First-principles data

## K₂VO(P₂O₇) (P4bm)
r²SCAN+U results
volume per atom: 14.3 A^3/atom
experiment: volume = 14.28 Å³/atom (diffraction)

## CdGa₄As₄S (R3m)
DFT (r2SCAN) results
volume per atom: 23.2 A^3/atom

## GdNi₂B₂C (I4/mmm)
DFT (r2SCAN) results
volume per atom: 10.9 A^3/atom

## Ba₃YMnS₆ (R3̄c)
r²SCAN+rVV10 results
volume per atom: 25.5 A^3/atom

## NiBi2 (C2/m)
r²SCAN+rVV10 results
volume per atom: 23.5 A^3/atom

## Li4OsH6 (R-3c)
DFT (r2SCAN) results
volume per atom: 8.9 A^3/atom

## CuCoP₂O₇ (P1)
r²SCAN+U results
volume per atom: 11.0 A^3/atom
experiment: volume = 10.79 Å³/atom (293 K, diffraction)

## Ca₃MgO₄ (Cmmm)
DFT (r2SCAN) results
volume per atom: 12.7 A^3/atom

## Na₄CoO₄ (P1̄)
r²SCAN+U results
volume per atom: 13.5 A^3/atom

## HoCrTeO₆ (P3̄1c)
r²SCAN+U results
volume per atom: 12.1 A^3/atom

## PdHfF₆ (Fm3̄m)
DFT (r2SCAN) results
volume per atom: 18.0 A^3/atom

## KNaS (Pnma)
DFT (r2SCAN) results
volume per atom: 24.9 A^3/atom

## KSbP2S6 (P21)
DFT (r2SCAN) results
volume per atom: 25.7 A^3/atom
experiment: volume = 24.63 Å³/atom (293 K, diffraction)

## Ba₂InIrO₆ (C2/m)
DFT (r2SCAN) results
volume per atom: 14.5 A^3/atom
experiment: Ba2InIrO6 (P-3m1): volume = 14.56 Å³/atom (diffraction)

## ZnTeO₄ (P2/c)
DFT (r2SCAN) results
volume per atom: 11.2 A^3/atom

## Sr2SnS4 (Ama2)
r²SCAN+rVV10 results
volume per atom: 26.7 A^3/atom
experiment: volume = 26.61 Å³/atom (diffraction)